Computed values

Within HSE06, thiogallate-type CdAl2S4 is found to have a formation energy of -1.12 eV/atom.
TaVP (Pnma, orthorhombic) was studied in r2SCAN, where its formation energy equals -0.91 eV/atom.
Within r2SCAN, Sc2RhIr (Fm-3m, cubic) is found to have a formation energy of -1.12 eV/atom.
Within PBE, SrSi2 (P6/mmm, hexagonal) is found to have a formation energy of -0.32 eV/atom. As measured, SrSi2 (I41/amd) has a formation enthalpy of -120.9 kJ/mol (298 K, Knudsen effusion mass spectrometry and weight loss).
K3Ba5Cu10Te16 (P4mm, tetragonal) was studied in r2SCAN, where its formation energy equals -0.81 eV/atom.
Tl5Ag(PO4)2 (P1) was studied in r2SCAN+rVV10, where its formation energy equals -1.59 eV/atom.
Within r2SCAN+rVV10, RbGaTe2 (I4/mcm) is found to have a formation energy of -0.85 eV/atom.
Within r2SCAN+rVV10, TiGe2O6 (P-31m, trigonal) (spin-unpolarized) is found to have a formation energy of -2.33 eV/atom.